{"compound": "LiMn14S14I", "space_group": "I-4, #82", "method": "HSE", "calculated band gap Eg [eV]": 3.4}
{"compound": "Na6Si2H5S4F", "space_group": "C2, #5", "method": "HSE", "calculated band gap Eg [eV]": 4.8}
{"compound": "KHg4InGa4Se6S6", "space_group": "P1, #1", "method": "DD-r2SCANH with spin-orbit coupling", "calculated band gap Eg [eV]": 2.3}
{"compound": "Sc3Ta2Pb2B8", "space_group": "P-6m2, #187", "method": "r²SCAN", "calculated band gap Eg [eV]": 0.0}
{"compound": "BiV3O9", "space_group": "C222_1, #20", "method": "HSE", "calculated band gap Eg [eV]": 4.0}
{"compound": "V2W8Mo2O35", "space_group": "C2", "method": "r2SCAN+rVV10", "calculated band gap Eg [eV]": 2.1}
{"compound": "Ta2WMo2O14", "space_group": "C2/m", "method": "r2SCAN+rVV10", "calculated band gap Eg [eV]": 2.4}
{"compound": "Sr2TaO4Cl", "space_group": "Pbcm, #57", "method": "HSE", "calculated band gap Eg [eV]": 5.8}
{"compound": "Ag2CdGeS4", "space_group": "Pc, #7", "method": "HSE", "calculated band gap Eg [eV]": 2.0, "experiment": "Ag2CdGeS4 (Pna21): optical gap = 2.32 eV (at an unstated temperature, by diffuse reflectance spectroscopy)"}
{"compound": "β-CsBiS2", "space_group": "P21/c", "method": "DD-r2SCANH with spin-orbit coupling", "calculated band gap Eg [eV]": 2.7, "experiment": "band gap = 1.43 eV (β, CsSbS2 type)"}
{"compound": "RbPb2Br5", "space_group": "I4/mcm", "method": "HSE", "calculated band gap Eg [eV]": 3.8, "experiment": "optical gap = 3.47 eV (polarized optical absorption edge)"}
{"compound": "Bi4GaGe4O14(AsO4)", "space_group": "P1", "method": "r2SCANh", "calculated band gap Eg [eV]": 3.3}